Computed values

orthorhombic InAl$_{2}$PAs$_{2}$ (No. 44), (010) biaxial strain, ε = -2.4%; GLLB-SC; computed band gap 2.14 eV
monoclinic ordered PbS$_{0.8}$Se$_{0.2}$ (No. 12), (001) biaxial strain, ε = -1.5%; SevenNet-l3i5 (machine-learned potential); volume 27.2 Å^3/atom
hexagonal SbTaBi$_{2}$Cl$_{2}$ (No. 187); rev-vdW-DF2; density of states within about 0.2 eV of the Fermi energy 0.443 states/eV per atom
CoCu (P-6m2), +2.25% biaxial strain in the (10-10) plane, other dimensions held; MEAM (force field); elastic strain energy 14.79 meV per atom; ⟨σ$_{∥}$⟩ (tension positive) 8.531 GPa
tetragonal Ba$_{2}$CaWO$_{6}$ (barium calcium tungsten oxide) (No. 87); HSE06@PBE; computed band gap 4.73 eV; vs experimental value: band gap = 3.6 eV (powder, diffuse reflectance)
tetragonal GaPO$_{4}$ (gallium(III) phosphate) (No. 82), +2.4% uniaxial strain parallel to [110]; LDA; volume 13.5 Å^3/atom; vs experimental value: unstrained GaPO4 (P3121): volume = 12.60 Å³/atom (173 K, diffraction)
B2 TiRu (Pm-3m); optB88-vdW; single-crystal elastic constant C44 85.61 GPa
zincblende zinc monoxide, shear strain of +3.6% between the [001] and [110] directions; GGA-PBEsol; electron effective mass 0.11 m₀; vs experimental value: unstrained ZnO (phase not stated): electron mass = 0.24 m_e (single crystal, bare mass, above LO phonon frequency, Faraday effect)
tetragonal lanthanum niobium carbide (LaNbC$_{2}$) (No. 123); MACE-MPA-0 (machine-learned potential); arithmetic mean of the Voigt and Reuss shear moduli 90.87 GPa; Young's modulus E in the Hill approximation 232.2 GPa; single-crystal elastic constant C11 284.8 GPa; single-crystal elastic constant C12 128.7 GPa; single-crystal elastic constant C13 94.34 GPa; single-crystal elastic constant C33 364.3 GPa
hexagonal ordered W$_{0.5}$Mo$_{0.5}$STe (No. 187); r2SCAN+rVV10; lowest optical phonon frequency at Γ (imaginary shown as negative) 29.03 cm^-1
cubic intermetallic Pd$_{3}$Al (No. 221), constrained to the Ni$_{3}$Al lattice; WC; density of states within about 0.2 eV of the Fermi energy 0.595 states/eV per atom; average v$_{F}$ 4.547 10⁵ m/s
orthorhombic ordered AlP$_{0.4}$As$_{0.4}$Sb$_{0.2}$ (No. 44); GFN1-xTB (tight binding); lowest optical phonon frequency at Γ (imaginary shown as negative) -30.45 cm^-1
GeSb$_{2}$Se$_{4}$, 2D slab, uniaxial strain of +2% in the sheet plane, transverse to the shortest primitive vector, no Poisson relaxation; rev-vdW-DF2; elastic strain energy 1.974 meV per atom; 2D uniaxial stress σ (positive in tension) 1.553 N/m
Hf3NiSi4 (Pm); r²SCAN; density of states within about 0.2 eV of the Fermi energy 0.433 states/eV per atom
rhombohedral ordered Cd$_{0.4}$Zn$_{0.6}$S$_{0.6}$Se$_{0.4}$ (No. 160), +3% uniaxial strain parallel to [0001]; GGA-PBEsol; volume 22.9 Å^3/atom
rhombohedral moly disulfide, P = 4 GPa; PBE+D3(BJ); lowest optical phonon frequency at Γ (imaginary shown as negative) 295.8 cm^-1
hexagonal gallium vanadium nitride (Ga$_{3}$V$_{3}$N$_{8}$) (No. 174), (0001) biaxial strain, ε = +1%; GGA-PBEsol; (0001) out-of-plane strain -0.694 %
V6FeNi (Pm-3); GGA-PBE; cell length a 4.656 Å; mass per unit volume 6.911 g/cm3; ⟨d$_{NN}$⟩ 2.381 Å
CaMgB8 (Pmn21); PET-OMat-S (machine-learned potential); volume 9.4 Å^3/atom
trigonal intermetallic FePtNi$_{4}$ (No. 156), +1% biaxial strain parallel to (0001), zero out-of-plane strain; GGA-PBEsol; magnetic moment per atom 0.90 μB/atom
monoclinic Ta$_{3}$MoS$_{5}$Se$_{3}$ (No. 8); r²SCAN (remark: doubtful: it includes the strain energy of another functional's geometry); formation energy per atom -1.01 eV atom⁻¹
MnFeC2O6 (R-3); PBEsol+U; magnetic moment per atom 0.10 μB/atom
trigonal B$_{3}$PAsSb (No. 156); MS2 (remark: doubtful: it includes the strain energy of another functional's geometry); formation energy per atom 0.00 eV atom⁻¹
trigonal LaLuO$_{3}$ (lanthanum lutetium oxide) (No. 156); r²SCAN; cell length a 3.766 Å; unit-cell parameter c 5.944 Å; mass per unit volume 8.229 g/cm3; ⟨d$_{NN}$⟩ 2.289 Å